Computed values

CdZnSe₂ (#160), Au_{Cd} center, 1 in every 7 substituted / r2SCAN (remark: doubtful: it includes the strain energy of another functional's geometry) / substitution energy E_sub: 2.30 eV
RbFe₂As₂ (101) (#139), t_film = 3.6 Å / PBEsol / surface energy σ: 0.97 J m⁻²
AlB2-type ZrB2 (P6/mmm), Ta substituting for Zr, 1 in 8 / MS2 (remark: doubtful: it includes the strain energy of another functional's geometry) / substitution energy E_sub: 1.13 eV
TaNb2N5 (Cmc21) / MACE-MPA-0 (machine-learned potential) / ΔHf: -0.92 eV/atom
Si₃GeSn₂ (#156) / LDA (remark: doubtful: it includes the strain energy of another functional's geometry) / ΔHf: 0.11 eV/atom
MnFeNi (#156), Co_{Ni} center, Co doping level: 11.1% / r2SCAN / cell parameter a: 2.632 Å / lattice constant c: 6.142 Å / change in average atomic volume: 19.63 %
Ag₂CuSn (010) (#11), t_film = 7.0 Å / PBEsol+D3(BJ) / work function Φ: 4.48 eV
CaGa4O7 (C2/c), neutral O vacancy (site 4 of 4), 24-atom cell, from the pure elements / LDA (remark: doubtful: it includes the strain energy of another functional's geometry) / formation enthalpy: 4.92 eV
fcc Ru, Au_{Ru} center, 1 in every 27 substituted / r2SCAN / DOS near EF (about ±0.4 eV): 0.982 states/eV per atom
rutile GeO₂ (110) (#136), t_film = 12.5 Å / HSE06@PBE / valence band maximum below the vacuum level: 9.29 eV
Fe₂Co (001) (#69), t_film = 12.1 Å / PBE / surface energy σ: 2.46 J m⁻²
GeSiO₄ (001) (#113), t_film = 16.7 Å / LDA / conduction band minimum below the vacuum level: 5.81 eV
zinc-blende InN (110), t_film = 10.6 Å / HSE06 / computed band gap Eg: 1.11 eV; vs experiment: bulk InN (zincblende, F-43m): band gap = 0.61 eV (direct)
α-quartz SiO₂ (0001) (#154), t_film = 7.3 Å / vdW-DF / conduction band minimum below the vacuum level: 5.13 eV; vs experiment: SiO2 (amorphous): electron affinity = 0.9 eV (300 K, approximate)
SrSi₂ (#62), V_{Si}[0] center (site 2 of 3), in the silicon-rich limit, using a cell of 24 atoms / PBE (remark: doubtful: it includes the strain energy of another functional's geometry) / formation enthalpy: 1.07 eV
MnAs (100) (#62), t_film = 8.1 Å / PBEsol / work function Φ: 4.88 eV
Hf₄ZrTiN₆ (#8) / SevenNet-l3i5 (machine-learned potential) / ΔHf: -1.77 eV/atom
Mg4Si3GeN8 (P1) / PBEsol / CBM effective mass: 0.34 m_e
Ge2N2O (Cmc21), (010) surface, 11.6 Å film / PBE0@PBE / computed band gap Eg: 3.80 eV
Nb₄CN₂ (100) (#139), t_film = 4.4 Å / r2SCAN / work function Φ: 3.24 eV
CoPd2NiGe4 (Pm) / LDA / cell parameter a: 5.503 Å / unit cell dimension b: 3.397 Å / lattice constant c: 5.998 Å / conventional unit cell angle β: 90.15 °
CoNiSi₂ (#25) / PBEsol / cell parameter a: 2.853 Å / unit cell dimension b: 3.304 Å / lattice constant c: 4.704 Å / ρ: 6.508 g/cm³ / average nearest-neighbor distance: 2.337 Å / shortest nearest-neighbor distance: 2.336 Å
BaCO₃ (#62) / LDA / cell parameter a: 6.160 Å / unit cell dimension b: 5.254 Å / lattice constant c: 8.854 Å / ρ: 4.574 g/cm³ / average nearest-neighbor distance: 1.566 Å / shortest nearest-neighbor distance: 1.287 Å; vs experiment: a = 5.31 Å (oP20, on the paper's own axes), density = 4.3 g/cm³ (synthetic)
rutile VO₂ / SevenNet-l3i5 (machine-learned potential) (remark: doubtful: it relaxed to a cell whose proportions differ from the given one's by over 8%) / cell volume per atom: 10.3 Å³/atom; vs experiment: volume = 9.77 Å³/atom (diffraction)